Calculated properties

PtMnAs [No. 216] by GGA-PBEsol => volume 17.3 Å³ per atom
YSc3In3N7 [I4mm] by GGA-PBEsol (remark: doubtful: it includes the strain energy of another functional's geometry) => formation energy -1.26 eV per atom
hexagonal gallium(III) nitride, +2% [1-100] uniaxial strain by GFN1-xTB (tight binding) => volume 13.1 Å³ per atom; vs measured: unstrained GaN (P63mc): volume = 11.52 Å³/atom (diffraction)
ZrGeO4 (zirconium germanate) [No. 166], [1-100], [0001] shear strain component = +1.2% by DFT-LDA => energy relative to the unstrained cell 0.164 meV/atom, shear stress 0.171 GPa
HfNi3Cs2F12 [No. 166] by PBE+U => formation energy -3.04 eV per atom
HfWS4 [No. 65] by GGA-PBE => density of states within about 0.2 eV of the Fermi level 0.671 states/eV per atom
AlNiMo3Nb3 [No. 25] by PW91 => computed band gap 0.00 eV
BiScO3 [P3m1] by DFT-LDA => computed smallest direct gap 1.472 eV